{"formula": "YScN2", "sg": "P4/mmm, no. 123", "case": "(1 1 0) surface, thickness t = 7.1 Å", "xc": "DFT (LDA)", "remark": "doubtful: it includes the strain energy of another functional's geometry", "surface energy per unit area [J m-2]": 1.26}
{"formula": "Ga3AlAsSb3", "sg": "R3m", "case": "neutral As vacancy, 32-atom cell", "xc": "DFT-PBEsol", "mean radial displacement of the defect's first coordination shell (positive outward) [Å]": -0.547, "greatest distance moved by any host atom [Å]": 2.107}
{"formula": "B2CS", "sg": "R3m, no. 160", "case": "(11-20) surface, thickness t = 8.7 Å", "xc": "DFT (LDA)", "electron affinity χ [eV]": 4.18}
{"formula": "ThAl2", "sg": "P6/mmm, no. 191", "case": "(11-20) surface, thickness t = 8.8 Å", "xc": "r2SCAN+rVV10", "surface energy per unit area [J m-2]": 1.71}
{"formula": "La2O3", "sg": "P-3m1", "case": "(0001) surface, 5.9 Å film", "xc": "DFT-PBE", "electron affinity χ [eV]": 1.76, "expt.": "La2O3 (P-3m1): electron affinity = 1.9 eV"}
{"formula": "CoCuSn2", "sg": "P-3m1", "case": "(10-10) surface, 13.8 Å film", "xc": "DFT-PBE", "remark": "doubtful: it includes the strain energy of another functional's geometry", "surface energy per unit area [J m-2]": 1.03}
{"formula": "TaNb3P4", "sg": "Pm", "case": "neutral Ta vacancy, 32-atom cell, from the pure elements", "xc": "PET-OMat-S (machine-learned potential)", "ΔEf [eV]": 2.21}
{"formula": "ordered Ge1.5Si1.5N4", "sg": "P-6, no. 174", "case": "neutral N on the Ge site, periodic cell with 28 atoms", "xc": "revTPSS", "total spin magnetic moment of the cell [μB]": 1, "max. atomic spin moment ms [μB]": 0.391}
{"formula": "CrF2", "sg": "P21/c, no. 14", "case": "(0 1 0) surface, thickness t = 11.6 Å", "xc": "SCAN", "net magnetic moment μ [μB per atom]": 1.33}
{"formula": "MgSnO2", "sg": "P21/m, no. 11", "case": "(0 1 0) surface, thickness t = 3.5 Å", "xc": "DFT-PBEsol", "E_vac − E_VBM [eV]": 4.78}
{"formula": "ordered HgS0.5Te0.5", "sg": "R3m, no. 160", "case": "I dopant on a Te site, 1 out of 7", "xc": "DFT-PBEsol", "DOS within ~0.4 eV of EF [states/eV per atom]": 0.099}
{"formula": "Mg6TeSeO12", "sg": "R-3, no. 148", "xc": "HSE06@PBE", "computed E_gap [eV]": 4.45}
{"formula": "zinc blende GaN", "sg": "F-43m, no. 216", "case": "neutral N vacancy, periodic cell with 32 atoms", "xc": "WC", "computed widest DOS gap near the Fermi level EF [eV]": 2.386, "computed energy gap between occupied and unoccupied states [eV]": 0.000, "expt.": "undoped GaN (cubic, F-43m): band gap = 3.3 eV"}
{"formula": "ordered Sc0.5Al0.5N", "sg": "P4/mmm, no. 123", "case": "(1 1 0) surface, thickness t = 15.0 Å", "xc": "DFT-HSE06", "electron affinity χ [eV]": 1.97}
{"formula": "alpha-cristobalite SiO2", "case": "(1 0 0) surface, thickness t = 12.7 Å", "xc": "DFT-PBE", "surface energy per unit area [J m-2]": 1.89, "expt.": "SiO2 (amorphous): mean surface energy = 0.259 J/m² (296 K, surface enthalpy, dried precipitated silica gel, heat of solution calorimetry)"}
{"formula": "TiGe", "sg": "P63/mmc", "case": "(0001) surface, 15.2 Å film", "xc": "DFT (LDA)", "N(EF) [states/eV per atom]": 0.495}
{"formula": "Si3N4", "case": "(0001) film, about 7 Å thick, with As for the outermost N", "xc": "DFT-PBE", "electron affinity χ [eV]": 4.15}
{"formula": "Hf2NiCu", "sg": "Amm2", "case": "(010) surface, 9.7 Å film", "xc": "DFT-PBEsol", "workfunction [eV]": 3.75}
{"formula": "Ag2Al2Se3S", "sg": "C2, no. 5", "xc": "DFT-PBEsol", "V/N [A^3/atom]": 23.1}
{"formula": "MoSi7C8", "sg": "R3m, no. 160", "xc": "DFT-PBEsol", "DOS within ~0.4 eV of EF [states/eV per atom]": 0.140}
{"formula": "Sb3AsP4", "sg": "P1", "xc": "PBE+D3(BJ)", "maximum phonon frequency at Γ (simulation cell) [1/cm]": 319.3, "alloy formation enthalpy from the Cmc21 parent compounds AsP and SbP [meV per atom]": 9.436}
{"formula": "AgCuIn4", "sg": "I422, no. 97", "xc": "DFT-PBE", "lowest ω_opt(Γ) (< 0 if imaginary) [1/cm]": 56.24}
{"formula": "layered Li2MnO3", "sg": "C2/m, no. 12", "xc": "DFT (LDA)", "max. atomic spin moment ms [μB]": 2.518, "expt.": "ordered moment = 2.296 μB (single crystal, for Mn, 10 K, single-crystal neutron diffraction)"}
{"formula": "HfZrMo2Si2", "sg": "Pmc21, no. 26", "xc": "DFT-r2SCAN", "DOS within ~0.4 eV of EF [states/eV per atom]": 0.420}